Computed values

At the PET-OMat-S+D3(BJ) (machine-learned potential) level, Ti2NbVO8 (space group Cm) (-2% equibiaxial strain in (001)) shows a ΔE vs. the undeformed cell of 10.68 meV per atom and a mean in-plane stress (negative in compression) of -6.756 GPa.

At the PBE+U level, LiNbO3-type magnesium metasilicate shows a calculated Eg^dir of 5.612 eV. Experimentally, MgSiO3 (enstatite, Pbca) has a band gap of 8.8 eV (300 K, normal-incidence specular reflectance).

According to mBJ, K2TaNbO6 (space group P4/mmm) (under an applied pressure of 10 GPa) has a calculated band gap of 2.50 eV. In the lab, KTa0.5Nb0.5O3 (alloy) at ambient pressure shows a band gap of 3.6 eV.

At the DFT-PBE level, YLaTa2O8 (space group C2) shows a heat of formation of -3.26 eV/atom.

At the MS2 level, Co2NBr (space group P3m1) (remark: doubtful: it includes the strain energy of another functional's geometry) shows a heat of formation of 0.26 eV/atom.

According to hybrid DFT (HSE06), Mg2SnSiAs4 (space group I-4) has a calculated Eg^dir of 1.845 eV.

At the DFT-PBEsol level, ordered Sc0.75Al0.25N (space group Pmmm) (+0.75% equibiaxial strain in (100)) shows a calculated Eg^dir of 0.238 eV.

At the DFT-PBEsol level, L12 TaCo3 (under an applied pressure of 3 GPa) shows an electronic density of states near the Fermi level (within about 0.2 eV) of 0.970 states/eV per atom, a mean Fermi speed of 2.563 10⁵ m/s, a directionally averaged bare plasma frequency of 4.489 eV and a directionally averaged resistivity–mean free path product of 9.233 10⁻¹⁶ Ω m².

According to DFT (r2SCAN), thoria (space group Pnma) has a total (electronic + ionic) dielectric constant of 35.9. In the lab, ThO2 (Fm-3m) shows a static permittivity of 18.9 (298 K, at 300 kHz).

At the DFT (r2SCAN) level, TaW2Re (space group F-43m) (remark: doubtful) shows an electronic density of states near the Fermi level (within about 0.2 eV) of 0.386 states/eV per atom.

At the DFT-PBEsol level, ordered In0.4Ga0.6P (space group R3m) (under an applied pressure of 4 GPa) shows a mean atomic volume of 21.1 Å³/atom.

At the PBE+D2 level, CoCu2 (space group P-3m1) shows a magnetization M of 0.51 μ_B/atom.

At the PW91 level, ordered Zr0.5Ti0.5Si (space group P21/m) shows an electronic density of states near the Fermi level (within about 0.2 eV) of 0.292 states/eV per atom.

At the DFT-PBEsol level, Sc6InN7 (space group R-3m) (+1.5% biaxial strain in the (0001) plane) shows a calculated Eg^dir of 1.188 eV.

According to DFT-PBEsol, InAlPAs (space group P3m1) (+0.5% biaxial strain in the (0001) plane) has a perpendicular strain ε⊥ along the (0001) normal of -0.258 %.

According to DFT (LDA), ordered In0.75Ga0.25Se (space group P3m1) (uniaxially strained by +1% along [0001], zero transverse strain) has an electron effective mass m* of 0.07 m₀.

According to HSE06@PBE, SiGe2N4 (space group I-42d) (-0.5% equibiaxial strain in (001)) has a calculated Eg^dir of 4.292 eV.

According to PBE0@PBE, Ga2AlN3 (space group P3m1) (uniaxial strain ε = +0.8% along [0001]) has a calculated band gap of 4.22 eV. Measurements on Ga2AlN3 (alloy, P63mc) find a band gap of 4.09 eV (film, photoluminescence peak).

At the HSEsol level, an ultrathin sheet of hafnium nitride iodide (biaxial strain ε∥ = +1%) shows a calculated Eg^dir of 2.950 eV.

At the DFT-PBEsol level, Sr2HfTiO6 (space group Amm2) (remark: doubtful) shows an electron effective mass m* of 2.14 m₀.

At the DFT-PBE level, manganese bismuth (space group P63/mmc) shows a mean atomic volume of 23.8 Å³/atom.

According to DFT (r2SCAN), NiAs-type nickel bismuthide (uniaxial strain ε = -1% along [0001]) has an electronic density of states near the Fermi level (within about 0.2 eV) of 0.624 states/eV per atom, a mean Fermi speed of 6.382 10⁵ m/s, a ΔE vs. the undeformed cell of 0.518 meV per atom and a uniaxial stress (tension positive) of -0.875 GPa.

According to PET-OMat-S+D3(BJ) (machine-learned potential), ordered Hf0.75Zr0.25S2 (space group C2/m) (uniaxial strain ε = +1.6% along [001]) has a mean atomic volume of 21.8 Å³/atom.

At the DFT (LDA) level, vacancy-ordered double perovskite cesium hexaiodostannate (uniaxial strain ε = -1% along [001]) (remark: without LO-TO splitting) shows an ω_max(Γ) of 164 cm-1.